Calculated properties

Crystal  Space group  Case  Method  Remark  Result  experimental value
ordered Ta0.5Nb1.5AsBi  Cm, #8  -  DFT-r2SCAN  -  DOS near EF (about ±0.2 eV) 0.258 states/eV per atom  -
CoAuCu2In8  I4/mmm, #139  -  DFT-PBEsol  -  formation enthalpy -0.1 eV/atom  -
TaNi4Al5  P4/mmm, #123  -  DFT-PBEsol  without LO-TO splitting  top zone-centre optical mode 368 1/cm  -
C6H10Cl4N4Pt  P-1  at 1.5 GPa  rVV10  -  mean atomic volume 11 A^3/atom  C6H10Cl4N4Pt (P-1) at ambient pressure: volume 12.15 Å³/atom (293 K, diffraction)
MnZr3O  Cmcm, #63  -  r²SCAN+rVV10  -  DOS near EF (about ±0.2 eV) 0.547 states/eV per atom  -
HfCu4Zn  F-43m, #216  -  DFT-r2SCAN  -  DOS near EF (about ±0.2 eV) 0.170 states/eV per atom  -
ordered Mg0.25Cd0.25Hg0.5S  Pmm2, #25  -  DFT-PBEsol  -  S-wave velocity of the polycrystalline material 1.716 km/s; Debye characteristic temperature from elastic data 198.3 K  -
Fe6AlSnC2  P4/mmm, #123  P4/mmm order with 67% unlike pairs  DFT-r2SCAN  -  mean atomic volume 11 A^3/atom  -
Ta3B2  P4/mbm, #127  -  DFT-r2SCAN  -  bulk modulus B 273 GPa  -
V2Mn3Co  R-3m, #166  -  RPA@r²SCAN  -  formation enthalpy -0.1 eV/atom  -
PbHfS3  Pm-3m, #221  -  DFT-PBEsol  -  mean atomic volume 24 A^3/atom  PbHfS3 (Pnma): volume 23.40 Å³/atom (diffraction)
UPt4Cd  F-43m  -  MS1  not the ground state  DOS near EF (about ±0.2 eV) 1.107 states/eV per atom; spin polarisation of the electronic states near the Fermi level 46.34 %; largest local magnetic moment (spin contribution) 1.752 Bohr magnetons  -
MnCo2Ge  Fm-3m, #225  +1.6% biaxial strain in the (001) plane, other dimensions held  DFT-r2SCAN  -  total magnetic moment per atom 1.3 μB per atom  unstrained MnCo2Ge (Fm-3m): saturation moment per atom 1.278 μB (saturation magnetisation)
BaIn2B2O7  Cmcm, #63  -  DFT-r2SCAN  -  formation enthalpy -2.4 eV/atom  -
Zr2VNi3  R-3m, #166  -  RPA@r²SCAN  -  formation enthalpy -0.3 eV/atom  -
As3SeS2Cl3  P1  P1 order with 53% unlike pairs  HSE06+D3(BJ)  -  calculated E_gap 2.2 eV  -